Simulation summary

| Compound | System | expt. | Functional | Volume [Å³/atom] |
|---|---|---|---|---|
| hexagonal close-packed Y | +1.5% (0001) biaxial strain | unstrained Y (P63/mmc): volume = 33.18 Å³/atom (diffraction) | DFT-PBE | 33.5 |